La3Sn7 (Cmmm): calculated and measured properties

### Volume
| source | value | notes |
|---|---|---|
| PET-MAD-S 1.6 (machine-learned potential) | 28.39 Å³/atom | calculated |
| PBEsol | 27.4 Å³/atom | calculated |
| r2SCAN | 28.86 Å³/atom | calculated |
| PBE | 28.83 Å³/atom | calculated |
| PET-OMat-S (machine-learned potential) | 28.8 Å³/atom | calculated |
| LDA | 26.72 Å³/atom | calculated |
| measured | 28.15 Å³/atom | 293 K, diffraction |